Simulation summary

[revPBE] Cu2Sb (P4/nmm): V/N = 17.1 Å³/atom; vs measured: volume = 16.28 Å³/atom (diffraction)
[AM05] CsInTe₂ (C2/c, monoclinic): unit-cell edge length a = 12.517 Å, unit cell dimension b = 12.518 Å, lattice parameter c = 18.302 Å, β angle = 99.82 °
[r²SCAN] SmBiW2O9 (Pnma): unit-cell edge length a = 32.483 Å, unit cell dimension b = 5.675 Å, lattice parameter c = 4.001 Å; vs measured: a = 32.38, b = 5.664, c = 3.996 Å (293 K, diffraction, on the paper's own axes)
[r²SCANh] wolframite-type MgMoO₄: unit-cell edge length a = 4.679 Å, unit cell dimension b = 5.682 Å, lattice parameter c = 4.869 Å, β angle = 89.98 °